Simulation summary

Within MACE-MPA-0+D3(BJ) (machine-learned potential), C18H12Br4 in P-1 (at 8 GPa) (remark: doubtful: it relaxed to a cell whose proportions differ from the given one's by over 8%) is found to have a cell volume per atom of 10.2 Å³/atom. CoCu3Al8 in C222 was studied in PBEsol, where its cell volume per atom equals 14.2 Å³/atom. Bi2 Ni1 Sc1 in P4/nmm was studied in PBEsol, where its cell volume per atom equals 21.6 Å³/atom. Within PET-MAD-S 1.6 (machine-learned potential), Fr2 H4 Ni1 in I4/mmm (at p = 3 GPa) is found to have a cell volume per atom of 21.5 Å³/atom. Within MACE-MPA-0 (machine-learned potential), YLiO2 in P63/mmc is found to have a cell volume per atom of 15.5 Å³/atom. In experiments on YLiO2 (P21/c), the volume is 12.87 Å³/atom (diffraction). Within PBEsol, Cd1 Pb3 Se2 Te2 in R3m is found to have a cell volume per atom of 29.2 Å³/atom. vacancy-ordered double perovskite Rb2SnCl6 was studied in BLYP, where its cell volume per atom equals 33.6 Å³/atom. In the lab, it shows a volume of 28.94 Å³/atom (diffraction). Within PBEsol, C1 In1 Nb1 Sc1 in P-3m1 is found to have a cell volume per atom of 16.6 Å³/atom. Within r²SCAN, Bi1 Sb3 Ti2 in Fmm2 (+0.5% (001) biaxial strain) is found to have a cell volume per atom of 22.5 Å³/atom. Al5 Cu3 Ni1 Rh1 in P4mm was studied in r²SCAN, where its cell volume per atom equals 12.8 Å³/atom. Within r²SCAN, CuAsTe3 in Cmc21 is found to have a cell volume per atom of 28.3 Å³/atom. Within r²SCAN+D3(BJ), Hf1 Nb1 S4 in P2/m is found to have a cell volume per atom of 20.7 Å³/atom. Au1 Nb3 Ta2 in Cmmm was studied in r²SCAN+rVV10, where its cell volume per atom equals 17.6 Å³/atom. Within rev-vdW-DF2, Ga2 S1 Se1 in R3m (R3m chemical order, 50% hetero-pairs) is found to have a cell volume per atom of 23.5 Å³/atom. Within r²SCAN, As3 Ga2 In4 N3 in P3m1 (+0.75% (0001) biaxial strain) is found to have a cell volume per atom of 20.1 Å³/atom. As1 Ga4 P1 Sb2 in Amm2 (at p = 1 GPa) was studied in TM (remark: doubtful: the cell isn't fully relaxed), where its cell volume per atom equals 24.2 Å³/atom.